DFT (r2SCAN) run on Al3BPAsSb2 (No. 38) (remark: without LO-TO splitting) finished: ω_max(Γ) = 550 cm⁻¹
hybrid DFT (HSE06) run on sodium indium gallium fluoride (NaIn2GaF6) (No. 225) finished: theoretical VBM–CBM gap = 4.08 eV
HISS run on PtPdNi4 (F-43m) (remark: without LO-TO splitting) finished: ω_max(Γ) = 430 cm⁻¹
hybrid DFT (HSE06) run on scandium indium aluminum nitride (ScInAl2N4) (No. 10), pressurized to 2 GPa finished: theoretical VBM–CBM gap = 3.08 eV
r2SCAN+D3(BJ)-ATM run on GeSi5N8 (No. 216), uniaxial strain ∥ [111]: -1.6% finished: cell volume per atom = 8.3 Å3/atom
TM run on Zr-Sc-Ru-Pt compound Zr3Sc3Ru2Pt4 (No. 139) finished: ΔE_f = -0.88 eV per atom
DFT-PBEsol run on Eu-Zn-Ga compound Eu3Zn2Ga (No. 123) finished: magnetization M = 3.49 μB per atom
hybrid DFT (HSE06) run on MoZr3STe7 (P3m1) (remark: doubtful: it includes the strain energy of another functional's geometry) finished: ΔE_f = -0.86 eV per atom
EAM (force field) run on Ni-Pt-Cu compound NiPt3Cu8 (No. 164) finished: lowest zone-center optical phonon frequency (negative if imaginary) = 71.53 cm⁻¹
DFT-PBEsol run on calcium cobalt copper oxide (CaCoCu2O4) (No. 123) finished: density of states N(E) averaged over approximately E_F ± 0.2 eV = 0.713 states/eV per atom, DOS spin polarization near E_F = -80.70 %, modulus of rigidity (Hill average) = 39.19 GPa, VRH-averaged elastic modulus E = 104.3 GPa, elastic stiffness constant C11 = 358.6 GPa, elastic stiffness constant C12 = 171.8 GPa
SOGGA run on calcium platinum silicide (CaPtSi2) (No. 194), keeping the CaNiSi2 lattice finished: theoretical VBM–CBM gap = 0.00 eV
DFT-PBEsol run on CaAg5Si (P4/mmm), on the lattice of CaPd5Si finished: density of states N(E) averaged over approximately E_F ± 0.2 eV = 0.362 states/eV per atom
hybrid DFT (HSE06) run on BaNi3Li2 (P6/mmm), on the lattice of BaNi3Zn2 finished: density of states N(E) averaged over approximately E_F ± 0.2 eV = 0.310 states/eV per atom, DOS spin polarization near E_F = -32.46 %, maximum site-projected spin moment = 0.220 Bohr magnetons
DFT (r2SCAN) run on LaSi3Ge2 (No. 44) finished: average distance d_avg from Si to the 3 nearest atoms = 2.587 Å
DFT-PBEsol run on Ti3S3Se2Te (No. 146), pressurized to 2 GPa finished: density of states N(E) averaged over approximately E_F ± 0.2 eV = 0.333 states/eV per atom
hybrid DFT (HSE06) run on GaNbO4 (C2/m), +1.5% biaxial strain in the (010) plane finished: theoretical VBM–CBM gap = 5.22 eV
MACE-MPA-0 (machine-learned potential) run on calcium indium chloride (CaInCl3) (No. 63) finished: cell volume per atom = 29.9 Å3/atom
r2SCANh run on 6H-zinc sulfide, pressurized to 4.5 GPa finished: cell volume per atom = 18.6 Å3/atom; vs lab value: ZnS (4-layer polytype, P63mc) at ambient pressure: volume 19.81 Å³/atom (diffraction)
PET-OMat-S (machine-learned potential) run on Ti2Pd2NiCuZn2 (No. 115) finished: cell volume per atom = 14.2 Å3/atom
vdW-DF-cx run on Hf-Pd-Ag-Zn compound HfPdAgZn (No. 216) finished: theoretical VBM–CBM gap = 0.00 eV
HISS run on delta′-niobium nitride, uniaxial strain ∥ [1-100]: +0.75% finished: theoretical VBM–CBM gap = 0.00 eV; vs lab value: unstrained NbN (phase not stated): band gap 0 eV (a metal, no gap)
r2SCAN+D3(BJ) run on HfZr4S3Se7 (No. 156) finished: lowest zone-center optical phonon frequency (negative if imaginary) = 13.45 cm⁻¹
DFT (LDA) run on Ga3Al2As4Sb (R3m) finished: ΔE_f = -0.31 eV per atom
DFT-PBEsol run on SrNiSeO6 (P312) finished: Debye temperature derived from elastic moduli = 492.9 K